rMS-RPBEl gives monoclinic Tl<sub>2</sub>PdHg<sub>2</sub>Cl<sub>8</sub> (No. 12) a theoretical band gap of 1.89 eV. rev-vdW-DF2+SOC predicts that cubic TaMo<sub>2</sub> (No. 227) has a theoretical band gap of 0.00 eV. hybrid DFT (HSE06) gives double perovskite Ba<sub>2</sub>ZnMoO<sub>6</sub> a theoretical band gap of 3.74 eV. hybrid DFT (HSE06) gives cubic NiRu (No. 221) (with the lattice vectors of NiCu) a theoretical band gap of 0.00 eV. PBEsol+DMFT gives rhombohedral CdMoF<sub>6</sub> (No. 148) a theoretical band gap of 1.14 eV. DFT-PBEsol predicts that rhombohedral LiNaPb<sub>2</sub>Cl<sub>6</sub> (No. 146) (R3 chemical order, 100% hetero-pairs) has a theoretical band gap of 3.72 eV. M05-2X gives Mg2Pb2SSe3 (P3m1) a theoretical band gap of 4.00 eV. AM05 gives P3Cl14Br (I4/m) (-2% uniaxial strain along [110]) a theoretical band gap of 1.98 eV. hybrid DFT (HSE06) gives tetragonal SnGeO<sub>4</sub> (No. 141) a theoretical band gap of 3.12 eV. hybrid DFT (HSE06) gives orthorhombic HMnOI (No. 26) a theoretical band gap of 2.30 eV. hybrid DFT (HSE06) predicts that trigonal Ca<sub>2</sub>SnTe<sub>3</sub> (No. 164) has a theoretical band gap of 1.77 eV. optPBE-vdW predicts that orthorhombic BrI (No. 63) (-3% (001) biaxial strain, out-of-plane dimension fixed) (remark: doubtful: it relaxed to a cell whose proportions differ from the given one's by over 8%) has a theoretical band gap of 1.04 eV. rVV10 predicts that C28H18N2O2 (P21/c) has a theoretical band gap of 0.44 eV. In the lab, C28H18N2O2 (P21/c) shows an optical gap of 1.7 eV (film, UV-vis absorption edge). HISS gives monoclinic SnPt<sub>2</sub>STe<sub>4</sub>Se (No. 8) ([001]–[010] shear strain: +3%) a theoretical band gap of 0.00 eV. PBEsol+DMFT predicts that tetragonal FePt<sub>3</sub>Cd<sub>2</sub> (No. 123) (with the lattice vectors of FePt<sub>3</sub>Zn<sub>2</sub>) has a theoretical band gap of 0.00 eV. r2SCAN+D3(BJ) predicts that orthorhombic PtNO<sub>2</sub>F<sub>6</sub> (No. 65) has a theoretical band gap of 0.00 eV. HLE17 gives In3GaAl4SbAs7 (Pm) (+3.6% biaxial strain in the (100) plane) a theoretical band gap of 0.17 eV. DFT-PBEsol gives Pb2Mg6Se4Te3S (Fmm2) a theoretical band gap of 1.15 eV. LC-ωPBE gives trigonal RbCrSe<sub>2</sub>O<sub>8</sub> (No. 147) (with the lattice vectors of RbCrS<sub>2</sub>O<sub>8</sub>) a theoretical band gap of 10.76 eV. DFT-PBEsol predicts that tetragonal Sr<sub>4</sub>PbS<sub>5</sub> (No. 87) has a theoretical band gap of 2.17 eV. HISS predicts that cubic double perovskite Ba<sub>2</sub>UZnO<sub>6</sub> (biaxial ε<sub>∥</sub> = +1.5%, (001) plane) has a theoretical band gap of 4.45 eV. QSGW gives hexagonal HfSSe (No. 186) (uniaxial strain ε = +1.5% along [1-100]) a theoretical band gap of 1.83 eV. DFT (r2SCAN) gives Pd3Ni3Ag2AuSn6 (R3) (+1% biaxial strain in the (10-10) plane) a theoretical band gap of 0.00 eV. hybrid DFT (HSE06) gives cubic KFeO<sub>3</sub> (No. 221) a theoretical band gap of 0.00 eV.